DFT results

Calculations on BaIn₂SnS₆ (P1) with r2SCAN+rVV10 yield a density ρ of 4.26 g/cc and a cohesive energy of 3.97 eV/atom.
With a fit to the RPA's screening (on r2SCAN's bands), we obtain for ordered MgTe₀.₅S₀.₅ (I4̄2d) a range-separation parameter of the model dielectric function of 1.14 Å⁻¹.
Calculations on BaF2 (P-62m) with DFT (PBE) yield a density ρ of 5.30 g/cc, a formation energy ΔEcp relative to the most competing phases of 49 meV atom⁻¹ and a cohesive energy of 5.25 eV/atom. Measurements on BaF2 (Fm-3m) find a cohesive energy of 5.31 eV per atom (heats of formation). Measurements on BaF2 (phase not stated) find a density of 4.89 g/cm³ (cubic).
Calculations on SrOs₂O₆ (R32) with r2SCAN meta-GGA yield a ΔHf of -1.60 eV/atom.
With r2SCAN+rVV10, we obtain for EuSiF₆ (R3̄m) a cell volume per atom of 11.5 Å³ per atom.
Calculations on FeVF8 (C2/m) with r2SCAN+rVV10 yield a ΔHf of -2.81 eV/atom.
Calculations on Cs₂FeAuF₆ (Fm3̄m) with r2SCAN+U yield a calculated energy band gap of 1.74 eV.
With r2SCAN meta-GGA, we obtain for UGeO₄ (I4₁/amd) a maximum atomic magnetic moment μ_max of 1.67 μB, a magnetic polarization J of 0.00 T and a FM stabilisation energy against the most favourable competing order of -6 meV per magnetic atom.
With r2SCAN+rVV10, we obtain for LuAuO₂ (R3̄m) a ΔHf of -2.44 eV/atom.
Calculations on YCu₃Te₃ (R3̄) with r2SCAN meta-GGA yield a net spin moment of 0.00 μB/atom.
Calculations on DyPdHg (P6̄2m) with DFT (PBE) yield a density ρ of 11.93 g/cc, a formation energy ΔEcp relative to the most competing phases of -22 meV atom⁻¹ and a DOS at EF of 0.78 per eV per atom.
With r2SCAN+U, we obtain for ZnFe3O2(PO4)2 (P21/c) a cell volume per atom of 11.1 Å³ per atom.
With HSE06 hybrid DFT, we obtain for wurtzite InP a calculated direct gap Eg^dir of 1.48 eV. Experimentally, InP (P63mc) has a band gap of 1.42 eV (nanostructure, 300 K, photoluminescence).
With r2SCAN+rVV10, we obtain for Cu₃MnSeS₃ (R3m) a cell volume per atom of 19.8 Å³ per atom.
Calculations on PbSnF₄ (P4/mmm) with HSE06 hybrid DFT yield a calculated direct gap Eg^dir of 4.51 eV. Experimentally, PbSnF4 (fluorite, Fm-3m) has a band gap of 3.5 eV (quenched to room temperature).
With r2SCAN+U+rVV10, we obtain for beta-TiBr₃ (P6₃/mcm) a density ρ of 4.12 g/cc and a formation energy ΔEcp relative to the most competing phases of 20 meV atom⁻¹. Experiment gives TiBr3 (rhombohedral, R-3) a density of 4.24 g/cm³ (X-ray diffraction).